Computed values

| Formula | Space group | Case | Method | Remark | Result | expt. |
|---|---|---|---|---|---|---|
| K2PtO2 | Immm | - | r2SCAN+rVV10 | - | BTE-calculated LTC along the a axis at 300 K using r2SCAN 34.38 W/(m K); lattice thermal cond. κ<sub>latt</sub> ∥ b (T = 300 K, r2SCAN, Boltzmann eq.) 5.24 W/(m K); phonon thermal conductivity along the c axis at 300 K from r2SCAN Boltzmann transport calculations 4.18 W/(m K); phonon mean free path at 50% cumulative lattice thermal conductivity at 300 K (BTE, r2SCAN) 39.1 nm; mean κ<sub>lat</sub> at 300 K with no phonon–isotope scattering (r2SCAN phonon BTE) 14.74 W/(m K); proportion of heat-carrying phonon scattering due to four-phonon interactions in an r2SCAN BTE calculation at 300 K 12.0 % | - |
| ordered Mg<sub>0.25</sub>Cd<sub>0.75</sub>S | P-43m | - | r2SCAN+rVV10 | - | ΔH<sub>f</sub> -1.00 eV/atom | - |
| ThCr2Si2-type Ni<sub>2</sub>PrAs<sub>2</sub> | - | - | r²SCAN | - | ΔH<sub>f</sub> -0.86 eV/atom | - |
| WTiC<sub>2</sub> | R-3m | (10-14) surface | r²SCAN | - | surface energy 1.49 J/m^2 | - |
| Rb<sub>3</sub>NbO<sub>8</sub> | I-42m | - | r²SCAN | - | calculated minimum direct energy gap 3.49 eV | - |
| CuGeAsTe | R3m | temperature: 300 | Boltzmann equation in PET-MAD, on a structure that the potential relaxed and DFT didn't | - | average phonon linewidth-to-frequency ratio at 300 K from the Boltzmann transport equation with a machine-learned interatomic potential 0.82 %; coherence (tunnelling) conductivity normalised to total κ<sub>L</sub> at 300 K (BTE, MLIP force constants) 0.43 %; relative contribution of four-phonon processes to the scattering of heat-carrying modes at 300 K, from the Boltzmann transport equation with a machine-learned potential 12.7 %; phonon mean free path at 50% cumulative lattice thermal conductivity at 300 K (BTE, machine-learning potential) 76.3 nm | - |
| TaLi<sub>3</sub>O<sub>4</sub> | P2/c | - | r2SCANh | - | ΔH<sub>f</sub> -2.72 eV/atom | - |
| InTl<sub>2</sub>Hg | Cmmm | - | r2SCAN, with independent particles | - | k<sub>film</sub>(193 nm) 1.52; index of refraction of the film at 193 nm 0.46; thickness for OD 3 at 193 nm 78 nm | - |
| Al<sub>6</sub>Fe | Cmcm | - | r²SCAN | - | ΔH<sub>f</sub> -0.13 eV/atom | - |
| W2MnB2 | P4/mbm | - | r²SCAN | - | modulus of elasticity in shear 207 GPa; modulus of elasticity in tension 510 GPa | - |
| Ga<sub>2</sub>U | P6/mmm | - | r²SCAN | - | maximum magnetic moment on an individual atom 2.56 μB; net magnetization 0.00 T; magnitude of the spin polarization at the Fermi level 0.00 %; FM stabilisation energy against the most favourable competing order -93.5 meV per magnetic atom | ordered moment 3 μB (for U, give or take 0.2, by neutron diffraction, on a powder), saturation moment per atom 1.023 μB (4.2 K, saturation magnetization along the easy a axis) |
| stillwellite-type BaBAsO<sub>5</sub> | - | - | HSE06 | - | calculated minimum direct energy gap 5.82 eV; calculated SOC-corrected band gap 5.82 eV | - |
| MnTi<sub>2</sub>B<sub>2</sub> | P4/mbm | - | r²SCAN | - | reflectance at a wavelength of 58.4 nm from time-dependent density functional theory 26.2 %; reflectance at a wavelength of 30.4 nm from time-dependent density functional theory 1.22 %; attenuation length at a wavelength of 58.4 nm from time-dependent DFT 8.6 nm; attenuation length at a wavelength of 30.4 nm from time-dependent DFT 11.5 nm | - |
| Ba8AgGa2 | C2/m | - | r2SCAN+rVV10 | the magnetic order is undecided | maximum magnetic moment on an individual atom 0.12 μB; net magnetization 0.08 T; magnitude of the spin polarization at the Fermi level 13 % | - |
| Be<sub>3</sub>Ni<sub>2</sub>Zr | P6/mmm | - | r2SCAN+rVV10 | - | photon-energy span of the hyperbolic band 0.00 eV; CIELAB chroma C*<sub>ab</sub> 6; lightness L* 79; a* (CIE 1976 L*a*b*) 3; b* 6; minimum plasma energy over polarizations 3.72 eV | - |
| Ag<sub>2</sub>SrSi<sub>2</sub> | I4/mmm | - | Meep, on r2SCAN | - | polarization extinction ratio (PER) of the wire grid at 248 nm 23.2 dB; WGP transmittance at 248 nm 46 % | - |